Within DFT-PBEsol, SrCuNiAs2 in I-4m2 (+0.75% biaxial strain in the (110) plane) is found to have a DOS within ~0.2 eV of E_F of 0.396 states/eV per atom, an E(ε) − E(0) of 0.534 meV/atom and a mean biaxial stress (tension positive) of 0.748 GPa.

PdPt2Si in P2_1/m was studied in DFT-PBEsol, where its mean bond length between the Pd site and its 8 nearest neighbours equals 2.735 Å.

Within DFT-PBEsol, Ga3AlP4 in P3m1 is found to have a mass density of 3.702 g/cm³, a mean NN distance of 2.356 Å, a unit-cell edge length a of 3.840 Å, a c lattice constant of 12.65 Å and a mean bond length between the P site and its 4 nearest neighbours of 2.358 Å.

Within DFT-PBE, a two-dimensional crystal of tin disulfide (SnS2) is found to have an average in-plane Young's modulus Y_2D of 65.84 N/m.

Mn2ZrTiO6 in R3 was studied in mBJ (remark: not the ground state), where its maximum local spin moment equals 4.577 μB.

CdHg3Se4 in P-43m (-0.5% biaxial strain in the (001) plane) was studied in DFT-PBEsol (remark: without LO-TO splitting), where its highest-frequency Γ mode without LO–TO splitting equals 179 cm-1.

Ni2ZnO4 in Fd-3m ((111) in-plane biaxial strain of -1%) was studied in CHGNet 0.3.0 (machine-learned potential), where its V/N equals 10.2 Å³ per atom.

ordered Sc0.75Al0.25N in Pm ((010) in-plane biaxial strain of -1%) was studied in DFT-PBE, where its V/N equals 12.7 Å³ per atom.

Within PET-OMat-S (machine-learned potential), Sn6C5 in C2/m is found to have a compression modulus of 90 GPa.

ZnSn5O6 in Pmm2 (+1% uniaxial strain parallel to [010]) was studied in PBE+D3(BJ), where its V/N equals 17.3 Å³ per atom.

Mn2CuScS4 in P4/mmm was studied in DFT-PBEsol (remark: doubtful: it includes the strain energy of another functional's geometry), where its formation energy from the elements equals -0.59 eV per atom.

Within DFT (LDA), Cr2Te3 in R-3 is found to have a formation energy from the elements of -0.06 eV per atom.

MoHfS3Te in P3m1 (ε_biax = +2% in the (0001) plane, all other strains zero) was studied in rev-vdW-DF2, where its DOS within ~0.2 eV of E_F equals 0.278 states/eV per atom, its E(ε) − E(0) equals 10.58 meV/atom and its mean biaxial stress (tension positive) equals 3.908 GPa.

B2 CuTi in Pm-3m (initial symmetry P4/mmm) was studied in DFT-r2SCAN (remark: doubtful: it includes the strain energy of another functional's geometry), where its formation energy from the elements equals -0.08 eV per atom. In the lab, CuTi (P4/nmm) shows a formation enthalpy of -19.2 kJ/mol (powder, high-temperature calorimetry).

Within DFT-PBE, GaIn2ScO6 in R3 ((0001) in-plane biaxial strain of -1.2%) is found to have an E(ε) − E(0) of 3.975 meV/atom and a mean biaxial stress (tension positive) of -4.120 GPa.

cubic gallium arsenide ((001) in-plane biaxial strain of -0.8%) was studied in HSE06@PBE, where its calculated electronic band gap equals 0.91 eV. In the lab, unstrained GaAs (zincblende, F-43m) shows a band gap of 1.43 eV.

B2 CoGa in Pm-3m (+3% biaxial strain in the (110) plane) was studied in DFT-r2SCAN, where its lowest q = 0 optical phonon frequency ν_opt (minus sign if imaginary) equals 189.7 cm-1.

Within SevenNet-0+D3(BJ) (machine-learned potential), Mg2Zn3CdO6 in Cm is found to have a V/N of 12.8 Å³ per atom.

Nb5Ge3 in I4/mcm was studied in DFT-r2SCAN, where its DOS within ~0.4 eV of E_F equals 0.399 states/eV per atom.

Within MS2, CuCoMo6 in Pm-3 is found to have a calculated electronic band gap of 0.00 eV.

Within DFT-PBEsol, t-hafnium oxide ((001) in-plane biaxial strain of +0.8%) is found to have a V/N of 10.9 Å³ per atom. Experimentally, unstrained HfO2 (P21/c) has a volume of 11.53 Å³/atom (diffraction).

Within DFT-PBE, Mo7Ta in P2/m is found to have a mean bond length between the Ta site and its 8 nearest neighbours of 2.766 Å.

Within DFT-PBEsol, Au3CuNi2Sn2 in Amm2 is found to have a calculated electronic band gap of 0.00 eV.

Within RPBE, vanadium dioxide (VO2) in I4_1/amd (using the HfO2 cell parameters) is found to have a net magnetic moment μ of 0.33 Bohr magnetons per atom.